Compound, Symmetry, Method, Electronic DOS in a window of about ±0.2 eV centered on the Fermi energy [states/eV per atom], Spin polarization around the Fermi energy [%], Maximum local spin moment [μB], lab value
Rh1 Sn1 U1, #189, r2SCAN, 0.878, 67.29, 2.233, "ordered moment = 2.1 μB (for U, neutron scattering)"